Benchmark for La2Pd2In (P4/mbm)

Bulk modulus
- calculated, PBEsol: 80.26 GPa
- calculated, CHGNet 0.3.0 (machine-learned potential): 67.46 GPa
- calculated, r2SCAN+rVV10: 79 GPa
- calculated, r²SCAN: 75 GPa
- measured: 48 GPa (linear compressibilities under hydrostatic pressure)